DFT results

* AlPtNb (P6_3/mmc, hexagonal): r²SCAN (remark: metallic, and in good metals electrons carry most of the heat) bulk over shear modulus 3.43, longitudinal sound speed 4.99 km/s, transverse sound speed 2.29 km/s, mean sound speed 2.58 km/s, Debye temperature 306 K, minimum lattice thermal conductivity 0.85 W/(m K)
* Rh2IrSe6 (C2/m): r²SCAN elastic constant (C11) 232 GPa, elastic constant (C12) 77.1 GPa, elastic constant (C13) 75.9 GPa, elastic constant (C22) 206 GPa, elastic constant (C23) 71.3 GPa, elastic constant (C33) 133 GPa
* Rb3YBi2S6 (C2/m): r2SCAN+rVV10 mean Bader charge (Rb) 0.80 e, mean Bader charge (Y) 2.04 e, mean Bader charge (Bi) 1.39 e, mean Bader charge (S) -1.20 e
* BiCrO3 (R-3c): HSE06 sizes of the largest moments within atomic spheres (Cr) 2.42 μB; vs experiment: BiCrO3 (C2/c): ordered moment 2.55 μB (for Cr, by neutron diffraction)
* Ac2SeSF2 (P-3m1): r²SCAN electron density of states mass 0.41 m_e, effective density of conduction states at 300 K 6.5e+18 per cm³, distance to the next conduction band 1.65 eV, hole mass 0.99 m_e, hole density of states mass 1.0 m_e, effective density of valence states at 300 K 2.6e+19 per cm³
* NiRuIn2 (P4/mmm): r²SCAN mean Bader basin volume (Ni) 14.0 Å³, mean Bader basin volume (Ru) 18.1 Å³, mean Bader basin volume (In) 15.6 Å³
* Zn3Au6Sr2 (R-3c, rhombohedral): r²SCAN shear modulus 24.6 GPa, Young's modulus 67.3 GPa, Poisson ratio 0.37, density 11.4 g/cm³, hydrostatic bulk modulus 86.3 GPa, universal anisotropy index 0.52
* AlMn3Hf2 (R-3m, rhombohedral): r²SCAN bulk modulus 97 GPa
* Ba5ZrN4F2 (Amm2): r2SCAN shifted to the HSE06 gap refractive index at long wavelengths 2.32, electronic permittivity 5.39, refractive index at 589 nm 2.57, birefringence at long wavelengths 0.062, birefringence at 589 nm 0.221, onset of direct absorption at 1 per μm 2.18 eV
* PbCaLi (P-6m2, hexagonal): r²SCAN nearest neighbours (Li–Pb) 2.86 Å, nearest neighbours (Li–Ca) 3.23 Å, nearest neighbours (Ca–Pb) 3.31 Å
* Li8Sb2Po (Immm): r²SCAN mean electron mass 0.39 m_e
* Ca2ZnGe2O7 (P-421m): HSE06 theoretical least direct gap 4.91 eV, theoretical band gap with spin-orbit coupling 4.91 eV
* HoRbGeS3 (P2_1/m, monoclinic): r2SCAN+rVV10 nearest neighbours (Ge–S) 2.31 Å, nearest neighbours (Ho–S) 2.68 Å, nearest neighbours (Rb–S) 3.31 Å
* PuAcPbO6 (P-31c, trigonal): r2SCAN+U field gradient Vzz (Pb) 10.6 ×10²¹ V/m², field gradient's asymmetry (Pb) 0.01, field gradient Vzz (Ac) 43.2 ×10²¹ V/m², field gradient's asymmetry (Ac) 0.00, field gradient Vzz (O) 5.17 ×10²¹ V/m², field gradient's asymmetry (O) 0.16
* β-WB (Cmcm): r²SCAN states at the Fermi level per eV per atom of its element (W 5d) 0.64, states at the Fermi level per eV per atom of its element (B 2p) 0.095
* TiUKO5 (C2/c, monoclinic): r2SCAN+U electron mass (along b) 4.2 m_e, electron mass (at 11° from [101]) 4.3 m_e, electron mass (at 7° from [10−1]) 4.4 m_e